Task: estimate the r2SCAN result for Si: the Si(001) surface with 1 C, 1 O and 2 H added, structure 39c75f.
Answer: energy referenced to the starting point -4.63 eV

Task: estimate the r2SCAN+U result for cubic cesium permanganate (F-43m).
Answer: atomic volume 20.7 Å^3/atom
In experiments on CsMnO4 (Pnma), the volume is 19.32 Å³/atom (diffraction).

Q: What does HSE06 give for rhombohedral thallium hexafluoroantimonate (R-3)?
A: The theoretical Eg is 5.69 eV.

Task: estimate the r2SCAN+rVV10 result for tetragonal ordered Cs0.5Li0.5Br (P4/nmm).
Answer: formation enthalpy -1.90 eV per atom

Task: estimate the HSE06+D3 result for monoclinic Cl12Hg3Li2Pb (C2/m).
Answer: formation enthalpy -1.05 eV per atom

Task: estimate the r2SCAN+rVV10 result for orthorhombic sodium nitrite (Imm2).
Answer: atomic volume 12.6 Å^3/atom
As measured, it has a volume of 13.92 Å³/atom (diffraction).

Q: What does PBEsol give for MgO: MgO with 3 N added, in charge state +1, structure 30c75d?
A: The energy referenced to the starting point is -4.29 eV.

Q: What does r2SCAN give for a crystal of GaAs with zinc doping of 10^18.2 per cm³, thermally annealed at 475 °C following 640 °C growth at anion share 0.4 under hydrogen at 10^−1 bar (remark: in holes, at the solubility limit)?
A: The log₁₀(doping limit/cm⁻³) is 20.33.

Q: What does PBE give for the (100) surface of HgTe (F-43m)?
A: The IP is 4.96 eV.
When HgTe (F-43m) is measured, the ionisation energy is 5.5 eV (photoelectric threshold).

Q: What does HSE06 give for trigonal Mg2Sb2Sr (P-3m1)?
A: The theoretical minimum direct energy gap is 2.18 eV.

Q: What does PBE give for NaCl-type indium monotelluride?
A: The formation enthalpy is -0.29 eV per atom.
In the lab, InTe (I4/mcm) shows a formation enthalpy of -0.369 eV/atom (298.15 K, direct synthesis in a calorimetric bomb).

Q: What does r2SCAN give for orthorhombic CeGeNi (Pnma)?
A: The maximum magnetic moment on an individual atom is 0.54 Bohr magnetons, the magnetization is 0.00 T, the absolute spin polarisation at the Fermi level is 0.0 % and the ferromagnetic stabilization energy relative to the lowest competing magnetic order is -17 meV per magnetic atom.